According to Tersoff (force field), alpha-GaN (+1.2% strain applied along the [11-20] axis) has a cell volume per atom of 11.4 Å³/atom. When unstrained GaN (P63mc) is measured, the volume is 11.52 Å³/atom (diffraction).

At the BEEF-vdW level, chalcopyrite MgSiP2 shows a theoretical band gap Eg of 1.59 eV. Experiment gives it a band gap of 2.03 eV (chalcopyrite, 298 K, pseudodirect, E perpendicular to c, photoconductivity).

According to DFT-r2SCAN, moganite (SiO2) (biaxial ε∥ = +1.5%, (100) plane) has a theoretical direct band gap of 6.724 eV. As measured, unstrained SiO2 (P42/mnm) has an optical gap of 8.75 eV (single crystal, 290 K, optical absorption threshold).

According to BEEF-vdW, Sc3Hf (Immm) has a cell volume per atom of 23.5 Å³/atom.